DFT results

Compound & Symmetry & System & Functional & Remark & Result & observed \\
\hline
CaAl$_2$Si$_2$O$_8$ & P$\bar{3}$ & - & rigid-ion Morse (force field) & - & elastic constant C44 44.33 GPa; Poisson's ratio (Hill average) 0.305; longitudinal speed of sound in a polycrystal 7.913 km/s; transverse speed of sound in a polycrystal 4.193 km/s; elastic Debye temperature 602.4 K & CaAl2Si2O8 (Ca-feldspar, P-1): transverse speed of sound 3.75 km/s; CaAl2Si2O8 (P-1): Debye temperature 546 K (298 K, from elastic constants); CaAl2Si2O8 (anorthite, P-1): Poisson's ratio 0.308, longitudinal speed of sound 7.28 km/s (polycrystal, 298 K, hot-isostatic-pressed, ambient pressure, ultrasonic interferometry) \\
BaPtSi$_3$ & I4mm & - & PBEsol & - & calculated band gap 0.00 eV & band gap 0 eV (a metal, no gap) \\
Ti$_3$Bi & Pm$\bar{3}$n & - & PET-OMAD-S (machine-learned potential) & - & shear modulus (Hill average) 27.81 GPa; Young's modulus (Hill average) 76.92 GPa; elastic constant C11 194.0 GPa; elastic constant C12 67.38 GPa; elastic constant C44 14.84 GPa; Poisson's ratio (Hill average) 0.383 & - \\
Zn$_4$SnTe$_5$ & I4/mmm & - & PBEsol & without LO-TO splitting & highest zone-center phonon frequency 146 cm-1 & - \\
AlInN$_2$ & Pmn2$_1$ & - & PET-OMAD-S (machine-learned potential) & without LO-TO splitting & highest zone-center phonon frequency 725 cm-1 & - \\
Zr$_4$In$_2$BC & P$\bar{3}$m1 & - & r2SCAN & - & volume 19.1 Å³/atom & - \\
YNiGe & P6$_3$/mmc & - & LDA & - & density of states within about 0.2 eV of the Fermi level 0.751 states/eV per atom & - \\
AgMg$_2$AlTe$_4$ & I$\bar{4}$2m & at 1.5 GPa & PBEsol & without LO-TO splitting & highest zone-center phonon frequency 316 cm-1 & - \\